## PtMg2BaSi in #107
r2SCAN meta-GGA results
ε2^inter(3 eV): 12
ε2^inter(5 eV): 4.6

## Sc3CeNa3Se8 in #166
r²SCAN+rVV10 results
⟨q_Bader⟩(Na): 0.86 e
⟨q_Bader⟩(Ce): 1.82 e
⟨q_Bader⟩(Sc): 1.82 e
⟨q_Bader⟩(Se): -1.23 e

## BiSc4Sb2Se in #10
r2SCAN meta-GGA results
zz component of the Bi electric-field-gradient tensor in its principal axis system: 1.29 ×10²¹ V/m²
EFG asymmetry (Bi): 0.97
modulus of the bismuth nuclear quadrupole coupling e²Qq/h: 13.2 MHz
highest pure quadrupole resonance frequency of bismuth: 2.02 MHz
zz component of the Se electric-field-gradient tensor in its principal axis system: 1.60 ×10²¹ V/m²
EFG asymmetry (Se): 0.55

## ordered Sn0.75Ge0.25Se in #6
r²SCAN+rVV10 results
K0: 30 GPa

## PbAgICl2 in #11
r²SCAN+rVV10 results
atomic volume: 29.1 Å3/atom

## TiPdZn in P-62m
r2SCAN meta-GGA results
nearest-neighbour bond length d(Pd–Zn): 2.62 Å
nearest-neighbour bond length d(Ti–Pd): 2.73 Å

## Y3Lu5O12 in #24
r²SCAN shifted to the HSE06 gap results
n∞: 1.91
high-frequency dielectric constant ε∞: 3.66
n at 589 nm: 1.94
birefringence Δn at long wavelengths: 0.002
birefringence at a wavelength of 589 nm: 0.002
Abbe number: 47

## AlSiP in #160
r2SCAN meta-GGA results
Al 3p electron count per atom (filled states): 1.8
Si 3p electron count per atom (filled states): 2.8
Si 3p-band center vs. VBM (occupied states): -3.24 eV
P 3p electron count per atom (filled states): 3.9
P 3p-band center vs. VBM (occupied states): -3.25 eV

## GaIr2Fe4Ge in #115
r2SCAN meta-GGA results
remark: metallic, and in good metals electrons carry most of the heat
Pugh's ratio B/G: 3.62
vl: 4.78 km s⁻¹
transverse acoustic velocity: 2.15 km s⁻¹
Debye-averaged speed of sound: 2.42 km s⁻¹
Debye temperature: 307 K
minimal lattice thermal conductivity (k_min): 0.92 W/mK

## OsYCa2O6 in #14
r²SCAN shifted to the HSE06 gap results
n∞: 2.12
high-frequency dielectric constant ε∞: 4.52
n at 589 nm: 2.23
birefringence Δn at long wavelengths: 0.032
birefringence at a wavelength of 589 nm: 0.067
photon energy hν at the 1 per micron onset of direct absorption: 2.84 eV

## normal spinel SnMg2O4 in #227
r2SCAN meta-GGA results
formation energy per atom: -2.47 eV per atom

## FeBiO3 in #15
r²SCAN+U results
K0: 118 GPa
experiment: FeBiO3 (R3c): bulk modulus = 100 GPa (powder, synchrotron XRD in a diamond anvil cell at room temperature)